Calculated properties

SevenNet-0 (machine-learned potential) run on Ba2Lu2S5 (space group Ima2) finished: bulk modulus = 43 GPa
DFT (r2SCAN) run on Pb2SnZnSe4 (space group Pm) finished: energy of formation = -0.54 eV/atom
DFT-PBEsol run on hcp copper, (0001) plane strained biaxially by +1.5% finished: calculated band gap = 0.00 eV; vs observed: unstrained Cu (Fm-3m): band gap = 0 eV (a metal, no gap)
r2SCAN+D3(BJ) run on Li2TeCl6 (space group P-31m), P-31m atomic arrangement with 33% mixed pairs finished: density = 3.096 g/cm³, mean distance to the nearest neighbour = 2.575 Å, lattice constant a = 6.737 Å, lattice constant c = 9.666 Å
DFT (r2SCAN) run on Mn2CoPtNi2 (space group P4mm) (remark: doubtful) finished: volume = 12.6 Å³/atom
hybrid DFT (HSE06) run on IrCu (space group I41/amd) finished: bulk modulus = 251 GPa
SCAN run on ruthenia (space group P42/mnm) finished: density of states within about 0.2 eV of the Fermi level = 0.485 states/eV per atom
DFT-PBEsol run on PtGe3SSe3 (space group Cm) finished: bulk modulus = 31 GPa